Ca4SnP in P4/mmm, no. 123 was studied in PET-MAD-S 1.6 (machine-learned potential), where its lowest q = 0 optical phonon frequency ν_opt (minus sign if imaginary) equals 83.61 1/cm.

tantalum(IV) sulfide in P-3m1, no. 164 (at the lattice parameters of TaSe2) was studied in rVV10, where its lowest q = 0 optical phonon frequency ν_opt (minus sign if imaginary) equals 164.2 1/cm.

Hf6N2O in P-31m, no. 162 was studied in DFT (r2SCAN), where its lowest q = 0 optical phonon frequency ν_opt (minus sign if imaginary) equals 101.8 1/cm.

alpha-cristobalite germanium oxide (under biaxial strain of +3% in the (110) plane) was studied in DFT (r2SCAN), where its lowest q = 0 optical phonon frequency ν_opt (minus sign if imaginary) equals 68.67 1/cm, its direction-averaged optical dielectric constant equals 2.713 and its long-wavelength refractive index n_∞ averaged over polarisation directions equals 1.647. Measurements on unstrained GeO2 (P42/mnm) find an electronic permittivity of 4.1 (in the basal plane). Measurements on unstrained GeO2 (phase not stated) find a refractive index of 2.016 (at 589 nm, cation coordination 6, mean if anisotropic).